DFT results

Compound & Symmetry & System & observed & Functional & Remark & Volume per atom [A^3/atom] \\
\hline
Ag2 Pd1 Y3 & #123 & - & - & PET-OMat-S (machine-learned potential) & - & 23.3 \\
Ag1 Cu1 Ga2 O4 & #187 & under an applied pressure of 1.5 GPa & - & HSE & - & 11.4 \\
SrZrBi2O8 & C2/m & - & - & HSE & - & 14.3 \\
Cs1 Rb3 Se2 & #115 & - & - & vdW-DF & - & 47.9 \\
Al1 Ru2 Ti1 & #12 & - & - & HSE & - & 13.6 \\
BeCd3S4 & I-42m & - & - & r2SCAN+SOC & - & 22.0 \\
Ba2 Cl1 Cu1 O2 & #166 & - & volume 24.99 Å³/atom (diffraction) & r²SCAN & - & 25.0 \\
NaBeAs & P-6m2 & - & NaBeAs (P63/mmc): volume 18.85 Å³/atom (diffraction) & GGA-PBEsol & - & 18.9 \\
Hg4 Mg1 S1 Te4 & #119 & -0.75% equibiaxial strain in (001) & - & r2SCAN+D4 & - & 32.6 \\
Hf2 O1 Ti2 & #123 & - & - & GGA-PBEsol & - & 15.6 \\
Ni1 Ta3 & #223 & - & - & EAM (force field) & - & 16.5 \\
AgCu5 & P4/mmm & +1.5% uniaxial strain along [110] & - & DFT-LDA & - & 11.9 \\
Ag1 Al1 Mg1 & #74 & - & - & GGA-PBEsol & - & 17.9 \\
Al3 Pd1 Zr2 & #166 & +3% [1-100] uniaxial strain & - & optB88-vdW & - & 18.0 \\
AlB2-type ZrB2 & P6/mmm & - & volume 10.18 Å³/atom (diffraction) & HSE12+SOC & - & 10.1 \\
Mo1 S2 Se6 W3 & #25 & - & - & rVV10 & - & 20.7 \\
Ag1 Au2 In1 Sr2 & #1 & - & - & r²SCAN & - & 25.9 \\
Bi1 O3 Sc1 & #9 & - & Bi1 O3 Sc1 (C2): volume 13.73 Å³/atom (diffraction) & r²SCAN & - & 13.8 \\
zinc molybdenum oxide & #13 & - & ZnMoO4 (P-1): volume 14.27 Å³/atom (diffraction) & vdW-DF3-opt2 & - & 11.0 \\
Nb1 Ni3 & #69 & - & Nb1 Ni3 (Pmmn): volume 12.44 Å³/atom (diffraction) & GGA-PBEsol & - & 11.9 \\
Al1 As1 Na3 P1 & #12 & - & - & vdW-DF-C09 & - & 22.9 \\
NaMnSb & P4/nmm & - & - & r²SCAN & not the ground state & 27.5 \\
Nb4Mo3Pt & Pmmm & +1.5% biaxial strain in the (001) plane & - & r²SCAN & - & 16.9 \\
Al1 Mo1 Sb1 & #107 & - & - & TM & - & 16.8 \\
C1 Hf2 N2 Ti1 & #107 & - & - & PET-OMAD-S (machine-learned potential) & - & 11.1 \\
luzonite Cu3AsS4 & - & - & Cu3AsS4 (Pmn21): volume 18.37 Å³/atom (diffraction) & GGA-PBEsol & - & 17.8 \\
AuPd2In3 & P4/mmm & - & - & HSEsol+SOC & - & 17.6 \\
Ti3AlC & Pm-3m & +1.2% biaxial strain in the (001) plane & - & mBEEF & - & 14.6 \\
Hf4GaC2Se & P-6m2 & - & - & r2SCAN+rVV10 & - & 15.9 \\
black elemental phosphorus & #64 & - & volume 19.03 Å³/atom (293 K, diffraction) & rVV10 & - & 20.4 \\
As2 Au1 Bi2 Hg1 & #6 & - & - & PET-OMat-S (machine-learned potential) & - & 27.4 \\
S8 Sn3 Zr1 & #166 & - & - & GGA-PBEsol & - & 23.2 \\